{"compound": "monoclinic HgZn3SSe3", "space_group": "Cm, No. 8", "system": "(010) surface plane, 10.0 Å thin film", "method": "LDA", "E_vac − E_CBM [eV]": 4.62}
{"compound": "GeSe", "space_group": "Imm2", "system": "(100) surface, 11.3 Å film", "experimental value": "GeSe (Pnma): electron affinity = 4.27 eV (ionisation energy less the band gap)", "method": "MS-PBEl", "E_vac − E_CBM [eV]": 4.11}
{"compound": "orthorhombic ZnSiO3", "space_group": "Pnc2, No. 30", "system": "(010) surface plane, 10.8 Å thin film", "method": "optB88-vdW", "E_vac − E_CBM [eV]": 3.83}
{"compound": "tetragonal LaTeSe2O", "space_group": "P4/nmm, No. 129", "system": "(101) surface plane, 7.9 Å thin film", "method": "PBEsol", "E_vac − E_CBM [eV]": 3.97}
{"compound": "tetragonal V2MoO6", "space_group": "P42/mnm, No. 136", "system": "(100) surface plane, 9.3 Å thin film", "method": "HSE06", "remark": "doubtful", "E_vac − E_CBM [eV]": 5.47}
{"compound": "orthorhombic CdZn2Te3", "space_group": "Cmc21, No. 36", "system": "(100) surface plane, 19.7 Å thin film", "method": "PBEsol", "E_vac − E_CBM [eV]": 3.77}
{"compound": "trigonal CaCu2S2", "space_group": "P-3m1, No. 164", "system": "(11-20) surface plane, 11.5 Å thin film", "method": "HSE06", "E_vac − E_CBM [eV]": 2.37}
{"compound": "rhombohedral InGaF6", "space_group": "R-3, No. 148", "system": "(11-20) surface plane, 10.3 Å thin film", "method": "r²SCAN+D3(BJ)-ATM", "E_vac − E_CBM [eV]": 5.89}
{"compound": "monoclinic Pb2O3", "space_group": "P21/c, No. 14", "system": "(001) surface plane, 14.4 Å thin film", "method": "LDA", "E_vac − E_CBM [eV]": 4.97}
{"compound": "orthorhombic MgHg2Se3", "space_group": "Imm2, No. 44", "system": "(100) surface plane, 8.6 Å thin film", "method": "EV93", "E_vac − E_CBM [eV]": 3.92}
{"compound": "tetragonal RaCd2P2", "space_group": "I4/mmm, No. 139", "system": "(101) surface plane, 12.2 Å thin film", "method": "sX-LDA", "E_vac − E_CBM [eV]": 3.99}
{"compound": "tetragonal BaCuSeF", "space_group": "P4/nmm, No. 129", "system": "(100) surface plane, 8.3 Å thin film", "method": "vdW-DF2", "E_vac − E_CBM [eV]": 2.62}
{"compound": "AgCdAlTe3", "space_group": "Cm", "system": "(010) surface, 6.6 Å film", "method": "HSE06", "E_vac − E_CBM [eV]": 3.87}
{"compound": "chalcopyrite CuBSe2", "space_group": "I-42d", "system": "(110) surface, 3.7 Å film", "method": "WC", "E_vac − E_CBM [eV]": 3.69}
{"compound": "tetragonal Hf2Ni2GaBi", "space_group": "I-42d, No. 122", "system": "(100) surface plane, 8.5 Å thin film", "method": "r²SCAN+rVV10", "E_vac − E_CBM [eV]": 4.09}
{"compound": "monoclinic Cd2SnO4", "space_group": "C2/m, No. 12", "system": "(010) surface plane, 8.2 Å thin film", "method": "LDA", "E_vac − E_CBM [eV]": 5.38}
{"compound": "WO2Cl2", "space_group": "Cc", "system": "sheet, 3 layers", "method": "HSE06", "E_vac − E_CBM [eV]": 5.67}
{"compound": "orthorhombic ZrSnS2Se2", "space_group": "Pmn21, No. 31", "system": "ultrathin sheet, thickness of 3 layers", "method": "rVV10", "remark": "doubtful", "E_vac − E_CBM [eV]": 6.18}
{"compound": "Pb2SeTe", "space_group": "Pmn21", "system": "(100) surface, 11.1 Å film", "method": "HSE06", "E_vac − E_CBM [eV]": 3.90}
{"compound": "trigonal CsLiTiF6", "space_group": "P312, No. 149", "system": "(11-20) surface plane, 5.3 Å thin film", "method": "HSE06", "E_vac − E_CBM [eV]": 3.11}
{"compound": "monoclinic wolframite-type CuWO4", "system": "(010) surface plane, 11.0 Å thin film", "method": "HSE06", "remark": "not the ground state", "E_vac − E_CBM [eV]": 6.33}
{"compound": "monoclinic La3NPBi", "space_group": "P21/m, No. 11", "system": "(010) surface plane, 8.6 Å thin film", "method": "WC", "E_vac − E_CBM [eV]": 2.05}
{"compound": "monoclinic CaZnP", "space_group": "C2/m, No. 12", "system": "(110) surface plane, 7.4 Å thin film", "method": "r2SCAN", "E_vac − E_CBM [eV]": 3.79}
{"compound": "HfZr3S8", "system": "ultrathin sheet", "method": "N12-SX", "E_vac − E_CBM [eV]": 4.92}